Simulation summary

Task: estimate the r2SCAN result for Ti6SeO5 (P-62m) (remark: without LO-TO splitting).
Answer: highest optical phonon frequency at Γ 485 cm⁻¹

Task: estimate the PBEsol result for CoPdAu2In (P3m1) (remark: not the ground state; without LO-TO splitting).
Answer: highest optical phonon frequency at Γ 219 cm⁻¹

Q: What does PBEsol give for Sr3Sc2O5S (P4/mmm) (biaxial ε_∥ = +1.5%, (001) plane) (remark: without LO-TO splitting)?
A: The highest optical phonon frequency at Γ is 735 cm⁻¹.

Task: estimate the PBEsol result for zinc oxide (ZnO) (F-43m) (remark: without LO-TO splitting).
Answer: highest optical phonon frequency at Γ 386 cm⁻¹
Experiment gives ZnO (P63mc) a highest zone-centre phonon of 552 cm⁻¹ (the silent B1 mode, at 10 K, by inelastic neutron scattering, on a single crystal).

Q: What does r2SCAN give for TiNbRu2 (P4/mmm) (+3.6% shear strain between [100] and [001]) (remark: without LO-TO splitting)?
A: The highest optical phonon frequency at Γ is 258 cm⁻¹.

Q: What does r²SCAN+D3(BJ)-ATM give for Rb6OTe2 (P-3m1) (remark: without LO-TO splitting)?
A: The highest optical phonon frequency at Γ is 268 cm⁻¹.

Task: estimate the PET-OMat-S (machine-learned potential) result for Cd2Zn6S5Se3 (P3m1) (remark: without LO-TO splitting).
Answer: highest optical phonon frequency at Γ 319 cm⁻¹

Task: estimate the PET-OMAD-S (machine-learned potential) result for Al3In3P4As2 (P3m1) (remark: without LO-TO splitting).
Answer: highest optical phonon frequency at Γ 435 cm⁻¹

Q: What does MACE-MPA-0+D3(BJ) (machine-learned potential) give for PtZr2S3Se3 (P3m1) (remark: without LO-TO splitting)?
A: The highest optical phonon frequency at Γ is 302 cm⁻¹.

Q: What does GFN1-xTB (tight binding) give for Nb7Ta (I4/mmm) (remark: without LO-TO splitting)?
A: The highest optical phonon frequency at Γ is 168 cm⁻¹.

Task: estimate the PET-MAD-S 1.6 (machine-learned potential) result for In4Al2As3Sb3 (P3m1) (remark: without LO-TO splitting).
Answer: highest optical phonon frequency at Γ 359 cm⁻¹

Q: What does PBEsol give for B11 TiAu (remark: without LO-TO splitting)?
A: The highest optical phonon frequency at Γ is 290 cm⁻¹.